First-principles data

MACE-MPA-0 (machine-learned potential) gives Mg5Zn (Pmma) a formation energy per atom of -0.02 eV per atom.

WC predicts that Zn4HgMg3Te8 (No. 156) (remark: doubtful: it includes the strain energy of another functional's geometry) has a formation energy per atom of -0.44 eV per atom.

SevenNet-l3i5 (machine-learned potential) predicts that Cu4Ag3InCo2 (No. 38) (remark: doubtful: it relaxed to a cell whose proportions differ from the given one's by over 8%) has a formation energy per atom of 0.11 eV per atom.

DFT-LDA predicts that CrCaCl6 (No. 148) has a formation energy per atom of -1.75 eV per atom.

PET-OMat-S (machine-learned potential) gives NaInS (No. 166) a formation energy per atom of -0.22 eV per atom.

LAK predicts that AlGa2PSe3 (No. 8) (remark: doubtful: it includes the strain energy of another functional's geometry) has a formation energy per atom of -0.74 eV per atom.

r2SCAN+D3(BJ) predicts that HfS2 (Fd-3m) has a formation energy per atom of -1.89 eV per atom.

r2SCAN meta-GGA gives GaPd3 (No. 194) a formation energy per atom of -0.46 eV per atom.

RPA@r2SCAN predicts that BiTe (No. 123) has a formation energy per atom of -0.03 eV per atom. In the lab, BiTe (P-3m1) shows a formation enthalpy of -34 kJ/mol (298 K, EMF of concentration cells).

HSE06 hybrid DFT predicts that Sc2In3AlN6 (P3m1) has a formation energy per atom of -0.74 eV per atom.

DFT (PBEsol) predicts that Ni2IrWGe2 (No. 99) has a formation energy per atom of -0.05 eV per atom.

r2SCAN meta-GGA predicts that GaCu2PdSc4 (No. 166) has a formation energy per atom of -0.56 eV per atom.

HSE06 hybrid DFT gives NbCsO3 (No. 99) a formation energy per atom of -2.58 eV per atom.

SevenNet-l3i5 (machine-learned potential) predicts that Cu7Co5 (No. 65) has a formation energy per atom of 0.10 eV per atom.

DFT (PBEsol) gives CuAg2FrTe2 (No. 12) a formation energy per atom of -0.24 eV per atom.

PET-MAD-S 1.6 (machine-learned potential) predicts that In6P3NSb2 (P3m1) has a formation energy per atom of -0.11 eV per atom.

PET-OMat-S (machine-learned potential) gives Co6CdCu2Si3 (Cmmm) a formation energy per atom of -0.22 eV per atom.

DFT (PBEsol) gives Ce2STeH2 (P-3m1) a formation energy per atom of -1.30 eV per atom.

DFT (PBEsol) predicts that ReCs3O4 (No. 121) has a formation energy per atom of -1.67 eV per atom.

HSE06 hybrid DFT predicts that PtTiSe2Te2 (No. 164) (remark: doubtful: it includes the strain energy of another functional's geometry) has a formation energy per atom of -0.66 eV per atom.

r2SCAN+rVV10+SOC predicts that Si4CGe3 (No. 156) (remark: doubtful: it includes the strain energy of another functional's geometry) has a formation energy per atom of 0.28 eV per atom.

r2SCAN meta-GGA predicts that Li3PuO4 (I4/mmm) has a formation energy per atom of -2.67 eV per atom.

rev-vdW-DF2 predicts that SnCl2O3S2 (No. 152) has a formation energy per atom of -0.88 eV per atom.

HSE06 hybrid DFT gives In4Ni3Pt2 (No. 156) a formation energy per atom of -0.31 eV per atom.